Simulation summary

We ran r2SCAN meta-GGA on Li₂AlBS₄ (#82) and found that its volume is 17 Å³/atom.
When La₃Rh₂Ge₇ (#65) is calculated with r2SCAN meta-GGA, the volume is 21 Å³/atom.
We ran r2SCAN meta-GGA on SrPd₄Pt₂ (#139) and found that its volume is 17 Å³/atom.
When HfRhIrSn (F-43m) is calculated with r2SCAN meta-GGA, the volume is 17 Å³/atom.
When Li3PmTb2Se6 (C2/m) is calculated with r2SCAN meta-GGA, the volume is 24 Å³/atom.
We ran r2SCAN+rVV10 on C₁₂H₁₃NO₆ (#2) and found that its volume is 9 Å³/atom.
We ran r2SCAN meta-GGA on Ca₃In₃Ga (#12) and found that its volume is 28 Å³/atom.
We ran r2SCAN meta-GGA on PdAu₄Sn (#12) and found that its volume is 18 Å³/atom.
We ran r2SCAN meta-GGA on Sc₃Zr₃FeTe₂ (#189) and found that its volume is 22 Å³/atom.
We ran r2SCAN+rVV10 on C₂H₄N₂O₄ (#2) and found that its volume is 9 Å³/atom. As measured, it has a volume of 9.93 Å³/atom (100 K, diffraction).
We ran r2SCAN+rVV10 on Rb₂Pu₂Br₇ (#65) and found that its volume is 36 Å³/atom.
When CsPo₂O₆ (#227) is calculated with r2SCAN meta-GGA, the volume is 18 Å³/atom.
We ran r2SCAN meta-GGA on FrInPb (P4/nmm) and found that its volume is 42 Å³/atom.
When TlSnSbO6 (P42nm) is calculated with r2SCAN meta-GGA, the volume is 13 Å³/atom.
We ran r2SCAN meta-GGA on Ti2FeRh (P4/mmm) and found that its volume is 14 Å³/atom.
When ScNi₄Pt (#216) is calculated with r2SCAN meta-GGA, the volume is 13 Å³/atom.
When Cd₂PaPuO₈ (#65) is calculated with r2SCAN meta-GGA, the volume is 14 Å³/atom.
We ran r2SCAN meta-GGA on CaAu₁₁Ge (#12) and found that its volume is 19 Å³/atom.
When CaSn3S4 (Pm) is calculated with r2SCAN+rVV10, the volume is 24 Å³/atom.
We ran r2SCAN+rVV10 on HgInCl (#139) and found that its volume is 27 Å³/atom.
We ran r2SCAN+U on NiTi₃Sn₂(PO₄)₆ (#146) and found that its volume is 13 Å³/atom.
We ran r2SCAN meta-GGA on Ti3Ir2Si3 (Cmcm) and found that its volume is 15 Å³/atom.
We ran r2SCAN meta-GGA on TiNbPdZn (#99) and found that its volume is 16 Å³/atom.
When KNa₂CrO₄ (#23) is calculated with r2SCAN+U, the volume is 15 Å³/atom.
When ScTiCoRu (#216) is calculated with r2SCAN meta-GGA, the volume is 15 Å³/atom.
When VNi7As2 (I4/mmm) is calculated with r2SCAN meta-GGA, the volume is 12 Å³/atom.
When FeV(PO₄)₂(OH)₂ (#2) is calculated with r2SCAN+U, the volume is 10 Å³/atom.
When Ba₂ZnSbP (#11) is calculated with r2SCAN+rVV10, the volume is 34 Å³/atom.
When BaHgSn₂Br₈ (#2) is calculated with r2SCAN+rVV10, the volume is 36 Å³/atom.
We ran r2SCAN meta-GGA on Ta₅W₂ (#166) and found that its volume is 17 Å³/atom.
We ran r2SCAN meta-GGA on TmMnGe (#189) and found that its volume is 19 Å³/atom. In the lab, it shows a volume of 19.01 Å³/atom (diffraction).
When Zr5ZnSi3 (P63/mcm) is calculated with r2SCAN meta-GGA, the volume is 18 Å³/atom.